Formula	Symmetry	System	Method	Remark	Calculated energy gap [eV]	experiment
LiSbS2	R-3m	uniaxially strained by +1% along [11-20]	PBEsol	-	0.84	-
Li2MgSn	P63/mmc	-	r2SCAN	-	0.00	-
Mg3ZnO4 (magnesium zinc oxide)	P-6m2	-	HSE06@PBE	-	4.15	-
WMoS4	-	sheet, +2% uniaxial strain along a shortest lattice vector	PBEsol	-	1.74	-
Y3TaO7	C2221	-	r2SCAN	-	4.01	-
CoNiSe2 (cobalt nickel selenide)	P-3m1	+2% biaxial strain in (0001), no Poisson relaxation	r2SCAN	-	0.00	-
InGa5Al2P8	Cm	-	PBE+D4	-	1.17	-
AuSb2GaTe5	P-3m1	ordered P-3m1 structure with 33% unlike-atom pairs	LAK	-	0.00	-
KLiWCl6 (potassium lithium tungsten chloride)	F-43m	-	PBEsol	-	0.00	-
SnMgO2 (tin magnesium oxide)	-	2D slab, ε_biax = +1% in plane	LDA	doubtful: it relaxed to a cell whose proportions differ from the given one's by over 8%	2.04	-
Pb2ZrTiO6 (lead zirconium titanium oxide)	Amm2	-	GW (G0W0@PBE)	-	2.82	-
MoCrGe2S2	P2/m	(001) in-plane biaxial strain of +1.5%	PBEsol	-	0.00	-
LiCuBr2 (lithium copper bromide)	-	2D slab, +0.5% in-plane uniaxial strain perpendicular to the shortest lattice vector	HSE06+D3(BJ)	-	4.05	-
Li3TaO4	Pmn21	+1% uniaxial strain along [001], other dimensions held	HSE06	-	7.00	unstrained Li3TaO4 (alloy, Fm-3m): band gap = 4.65 eV
NbMoSe3Te	P3m1	-	PBE	-	0.00	-
ZrTiVN3 (zirconium titanium vanadium nitride)	P3m1	uniaxially strained by -1.6% along [1-100]	r2SCAN	-	0.00	-
Mg2CdZnO4 (magnesium cadmium zinc oxide)	P4mm	uniaxially strained by -0.8% along [110]	PBE0@PBE	-	2.73	-
Sn2GeSiO8	I-4	-	AM05	-	1.58	-
CaNi4O8 (calcium nickel oxide)	R-3m	-	optB86b-vdW	-	0.00	-
MgSiO3	Pbcn	-	RPBE	-	5.21	MgSiO3 (enstatite, Pbca): band gap = 8.8 eV (300 K, normal-incidence specular reflectance)
rutile GeO2	P42/mnm	+3.38% shear strain between [110] and [001]	PBE	-	1.65	unstrained GeO2 (rutile, P42/mnm): band gap = 4.68 eV (10 K, optical absorption)
MgTiO3 (magnesium titanium oxide)	Pm-3m	-	PBE0	-	3.81	MgTiO3 (R-3): band gap = 3.7 eV (298 K)
defect chalcopyrite ZnIn2Te4	-	-	revPBE	-	1.10	band gap = 1.4 eV (roughly, a direct gap, at an unstated temperature, by optical absorption)
WMo3S8	Pmm2	at 4.5 GPa	LDA	-	0.43	-
ScNbO4 (scandium niobium oxide)	P21	-	r2SCAN	-	3.13	ScNbO4 (monoclinic wolframite-type, P2/c): band gap = 4.8 eV (powder, UV-vis diffuse reflectance)
Sn5Si3 (tin silicide)	P3m1	-	WC	-	0.00	-
NbMo3C2N2	Pm	-	LDA	-	0.00	-
ilmenite-type MgGeO3	R-3	-	PBE	-	3.66	MgGeO3 (Pbca): optical gap = 5.68 eV (polycrystal, 295 K, diffuse reflectance)
bulk Janus 3R-MoSSe	-	-	LDA	-	0.61	MoSSe (P3m1): band gap = 1.96 eV (film, 1 layer, 13 K, scanning tunnelling spectroscopy)
BiSbS2	P3m1	(0001) in-plane biaxial strain of +2.4%	r²SCAN+D4	-	0.00	-
Na3LiCl3I	R3m	-1% biaxial strain in the (0001) plane	r²SCAN+rVV10	-	3.40	-
spinel Y2CdSe4	Fd-3m	-	HSE06@PBE	-	1.48	-